compound & symmetry & case & experiment & theory & remark & result \\
\hline
IrCoSi$_4$ (iridium cobalt silicide) & R-3m, rhombohedral & - & - & SCAN & - & density of electronic states g(E) within roughly 0.4 eV on either side of the Fermi level 0.325 states/eV per atom \\
InGa$_6$N$_4$As$_3$ & R3m, rhombohedral & (0001) in-plane biaxial strain of +1% & - & r²SCAN & - & density of electronic states g(E) within roughly 0.4 eV on either side of the Fermi level 0.087 states/eV per atom; energy relative to the unstrained structure 2.147 meV per atom; average in-plane stress (tensile positive) 2.089 GPa \\
Ga$_2$SiGeO$_6$ & P31m, trigonal & at p = 3 GPa & - & PBEsol & - & reciprocal of the direction-averaged inverse hole effective mass 0.963 m_e \\
ZrO$_2$ (zirconium oxide) & Pca2$_1$, orthorhombic & sheared by +4.5% between the [010] and [100] axes & unstrained ZrO2 (monoclinic, P21/c): smallest direct gap = 5.3 eV (electron energy loss spectroscopy) & HSE06 & - & computed E$_g$^dir 5.694 eV; energy relative to the unstrained structure 8.825 meV per atom; shearing stress (τ) 5.474 GPa \\
CuNiO$_2$ (copper nickel oxide) & I4$_1$22, tetragonal & (100) in-plane biaxial strain of +1% & CuNiO2 (phase not stated): band gap = 2.4 eV (sol-gel film on p-Si) & HISS & - & computed band gap 0.00 eV \\
L12 TaCo3 & Pm-3m & -1.5% uniaxial strain along [111] & unstrained TaCo3 (Pm-3m): volume = 12.36 Å³/atom (diffraction) & r²SCAN & - & atomic volume 11.6 A^3/atom \\
intermetallic RhIn$_3$ & Pnma, orthorhombic & at p = 4 GPa & - & OFR2 & doubtful: it includes the strain energy of another functional's geometry & enthalpy difference with respect to the P42/mnm structure -19.41 meV per atom \\
B2PN & P-6m2 & Pmm2 order with 0% unlike pairs & - & RPA@r²SCAN & - & relative energy E$_{rel}$ (reference: Amm2 ordering) 410.4 meV per atom \\
PdAgSn6 & P-1 & - & - & HSE06 & - & computed band gap 0.00 eV \\
Ti4C5 & I4/m & - & - & PBEsol & - & density of electronic states g(E) within roughly 0.2 eV on either side of the Fermi level 0.373 states/eV per atom \\
Hf$_2$GeSiO$_8$ & P2/m, monoclinic & - & - & HSE06 & - & computed band gap 3.51 eV \\
intermetallic TaWCo$_3$Cu & R3m, rhombohedral & - & - & LDA & doubtful: it includes the strain energy of another functional's geometry & formation energy 0.01 eV atom⁻¹ \\
W$_2$Mo$_2$SSe$_7$ & P3m1, trigonal & (0001) in-plane biaxial strain of +0.5% & - & PBEsol & - & reciprocal of the direction-averaged inverse hole effective mass 1.087 m_e \\
Ba$_2$Ag$_2$ZnO$_2$S$_2$ & I4/mmm, tetragonal & - & - & r²SCAN+D3(BJ) & without LO-TO splitting & ω$_{max}$(Γ) 418 1/cm \\
AlB2N3 & P63/m & - & - & HSE06 & - & computed band gap 4.08 eV \\
TaNbW2Co8 & P3m1 & -4.5% uniaxial strain along [1-100] & - & PBEsol & - & atomic volume 11.7 A^3/atom \\
CO$_2$ & Cmce, orthorhombic & at p = 2 GPa & - & r²SCAN+rVV10 & - & maximum first-shell C–neighbour separation r$_{max}$ 1.159 Å \\
MgBeSnPbAs$_4$ & C2, monoclinic & ordered C2 structure & - & SCAN0 & - & computed band gap 1.18 eV \\
intermetallic V$_4$IrNi$_3$ & R-3m, rhombohedral & at p = 1.5 GPa & - & PBEsol & - & density of electronic states g(E) within roughly 0.2 eV on either side of the Fermi level 1.170 states/eV per atom; spin polarization ratio near the Fermi energy -17.59 %; highest spin moment of any atom 0.423 μB \\
CaSeF$_6$ & C2/m, monoclinic & - & - & PBEsol & - & atomic volume 17.2 A^3/atom \\
C$_6$H$_4$ClN$_3$ & Fdd2, orthorhombic & - & - & rVV10 & - & computed E$_g$^dir 2.947 eV \\
LiAgCrO$_4$ (lithium silver chromium oxide) & I-4, tetragonal & - & - & mBEEF & - & formation energy -1.66 eV atom⁻¹ \\
HfPt$_2$Se$_4$Te$_2$ & Cm, monoclinic & +2% biaxial (001) strain at constant perpendicular cell length & - & rev-vdW-DF2 & - & density of electronic states g(E) within roughly 0.2 eV on either side of the Fermi level 0.229 states/eV per atom; energy relative to the unstrained structure 7.889 meV per atom; average in-plane stress (tensile positive) 2.614 GPa \\
WNi5Al4 & P4/mmm & - & - & PBEsol & - & atomic volume 11.9 A^3/atom \\
cubic Laves phase ZrMo$_2$ & - & - & volume = 18.20 Å³/atom (diffraction) & PBEsol & - & atomic volume 17.8 A^3/atom \\
CuAsN$_2$ & I-42d, tetragonal & - & - & vdW-DF2 & - & VRH shear modulus G 55.13 GPa; polycrystalline Young's modulus (Hill) 142.0 GPa; c$_{11}$ 161.7 GPa; c$_{12}$ 90.68 GPa; c$_{13}$ 86.13 GPa; c$_{33}$ 156.4 GPa \\
Hf$_3$SiC & Cmcm, orthorhombic & (001) in-plane biaxial strain of -0.8% & - & r²SCAN & - & length of lattice vector a 3.392 Å; b 10.95 Å; length of lattice vector c 8.708 Å; mass density 11.82 g cm⁻³; avg. NN distance r$_{NN}$ 2.355 Å; distance from hafnium to the closest atom in its first coordination shell 2.260 Å \\
Mn$_2$AlB$_2$ MAB phase & - & - & - & PBEsol+DMFT & - & max. long-lived d moment (PM state) 0.444 μB; largest instantaneous d-shell magnetic moment 1.857 μB; quasiparticle mass enhancement 1/Z 1.598 \\
intermetallic Mo$_3$Nb$_7$ & C2/m, monoclinic & at the lattice parameters of Ta$_3$Nb$_7$ & - & HISS & - & density of electronic states g(E) within roughly 0.2 eV on either side of the Fermi level 0.910 states/eV per atom \\
C$_{12}$H$_8$N$_2$O$_4$ & P-1, triclinic & at p = 4 GPa & - & HSEsol & - & computed band gap 3.28 eV \\
Tl$_2$CuCl$_2$Br$_2$ & I4/mmm, tetragonal & - & - & MACE-MPA-0 (machine-learned potential) & - & c$_{44}$ 2.79 GPa; Poisson's ratio (Voigt–Reuss–Hill average) 0.385 \\
ScInS$_2$ (scandium indium sulfide) & P6$_3$/mmc, hexagonal & (10-10) in-plane biaxial strain of +0.5% & - & DD-r²SCANH+SOC & - & computed E$_g$^dir 2.359 eV \\